First-principles data

crystal; space group; case; theory; remark; result; observed
tetragonal Mg₃Sc₂Rh; No. 123; -; MACE-MPA-0 (machine-learned potential); -; "Voigt–Reuss–Hill shear modulus 23.87 GPa; Hill-averaged Young's modulus 62.17 GPa; elastic stiffness constant C11 89.79 GPa; elastic stiffness constant C12 32.65 GPa; elastic stiffness constant C13 43.41 GPa; elastic stiffness constant C33 59.41 GPa"; -
rhombohedral TaSe₂; No. 166; -; optB88-vdW; -; "density of electronic states g(E) within roughly 0.2 eV on either side of the Fermi level 0.586 states/eV per atom; average band velocity magnitude at E_F 4.574 10⁵ m/s"; -
cubic MgScPtRh; No. 216; -; PET-MAD-S 1.6 (machine-learned potential); -; atomic volume 16 Å3/atom; -
orthorhombic Cd₂PbZnSTe₃; No. 38; -; r²SCAN+rVV10; -; calculated min. direct gap 0.630 eV; -
face-centered cubic Ir; -; uniaxial strain ∥ [111]: -2.25%; r²SCAN+D3(BJ); -; atomic volume 14 Å3/atom; unstrained Ir (Fm-3m): volume 14.15 Å³/atom (diffraction)
Ta5Pt; Cmmm; -; DFT-PBEsol; -; elastic Debye temperature θ_D 275.5 K; -
wurtzite BeO; No. 186; (10-10)-plane biaxial strain: -2%; rMS-RPBEl; -; calculated min. direct gap 8.057 eV; unstrained BeO (P63mc): band gap 10.6 eV
3R-WS₂; -; uniaxial strain ∥ [1-100]: -1.6%; r²SCAN+D3(BJ); without LO-TO splitting; highest optical phonon frequency at Γ 442 1/cm; unstrained WS2 (P63/mmc): highest zone-centre phonon 438.3 cm⁻¹ (powder, 300 K, infrared reflectance)
tetragonal Al₂TeSe₄; No. 87; 1.5 GPa; hybrid DFT (HSE06); -; calculated min. direct gap 2.599 eV; -
tetragonal SrZrRh₂; No. 123; -; DFT (r2SCAN); -; "density of electronic states g(E) within roughly 0.2 eV on either side of the Fermi level 0.395 states/eV per atom; average band velocity magnitude at E_F 5.287 10⁵ m/s"; -
tetragonal Ti₂Ru₃AgAl₂; No. 123; -; PET-OMAD-S (machine-learned potential); without LO-TO splitting; highest optical phonon frequency at Γ 399 1/cm; -
RhIn6; P4/mmm; on the lattice of NiIn6; DFT (r2SCAN); -; density of electronic states g(E) within roughly 0.2 eV on either side of the Fermi level 0.492 states/eV per atom; -
rhombohedral GeGa₂Te₄; No. 166; -; DFT (LDA); without LO-TO splitting; highest optical phonon frequency at Γ 187 1/cm; -
monoclinic In₂Al₃GaAs₄P₂; No. 8; 1 GPa; hybrid DFT (HSE06); without LO-TO splitting; highest optical phonon frequency at Γ 394 1/cm; -
triclinic Ag₂Pd₂AuSn; No. 1; -; DFT (r2SCAN); -; ΔE_f -0.2 eV per atom; -
monoclinic YNaO₂; No. 12; -; DFT-PBEsol; doubtful: it relaxed to a cell whose proportions differ from the given one's by over 8%; atomic volume 14 Å3/atom; YNaO2 (C2/c): volume 13.62 Å³/atom (diffraction)
Au2Cu2SnSb; I4mm; -; PBEsol+D3(BJ); -; calculated VBM–CBM gap 0.0 eV; -
triclinic Ga₂Al₂S₂TeSe₃; No. 1; -; hybrid DFT (HSE06); -; calculated VBM–CBM gap 3.0 eV; -
tetragonal Ga₄AlN₅; No. 119; -; TM; -; atomic volume 11 Å3/atom; -
hexagonal Mg₃PdGa₂Al₃; No. 189; -; WC; -; calculated VBM–CBM gap 0.0 eV; -
tetragonal PtAuAg₂; No. 99; -; r²SCAN+SOC; -; atomic volume 17 Å3/atom; -
tetragonal La₃AuGa₂; No. 123; -; WC; -; density of electronic states g(E) within roughly 0.2 eV on either side of the Fermi level 0.997 states/eV per atom; -
tetragonal Mo₂Ag₂Cu; No. 107; -; optB88-vdW; -; ΔE_f 0.4 eV per atom; -
rhombohedral In₃Te₄; No. 166; uniaxial strain ∥ [1-100]: -0.75%; r²SCAN+D3(BJ); without LO-TO splitting; highest optical phonon frequency at Γ 160 1/cm; -
GaScInN3; Imm2; -; DFT (r2SCAN); -; CBM effective mass 0.17 m0; -
rhombohedral SrSnF₆; No. 148; -; r²SCAN+SOC; -; ΔE_f -3.3 eV per atom; -
Ti2RhPtPb2; P-6m2; on the lattice of Ti2RhPtAl2; PET-OMat-S (machine-learned potential); -; softest optical mode frequency at q = 0 (negative if unstable) 51.10 1/cm; -
tetragonal Ti₃Pt₄; No. 139; -; DFT-PBEsol; -; "elastic stiffness constant C33 317.7 GPa; elastic stiffness constant C44 87.71 GPa; polycrystalline Poisson's ratio ν (Hill average) 0.363"; -
cubic Mn₃CdTe₄; No. 215; -; DFT-PBEsol; not the ground state; magnetization M 1.9 μ_B/atom; -
trigonal Ba₃HfSn₂O₉; No. 164; -; DFT-PBEsol; -; atomic volume 14 Å3/atom; -
orthorhombic AgPS; No. 62; 3 GPa; hybrid DFT (HSE06); -; "cell parameter a 11.88 angstrom; lattice parameter b 3.469 angstrom; c-axis lattice parameter 5.834 angstrom; volumetric mass density 4.721 g/cc; mean nearest-neighbour distance 2.172 angstrom; shortest Ag nearest-neighbour distance 2.402 angstrom"; -
tetragonal HfAl₂Mn₃; No. 123; +3.6% shear, axes [100] and [001]; DFT-PBEsol; -; magnetization M 0.8 μ_B/atom; -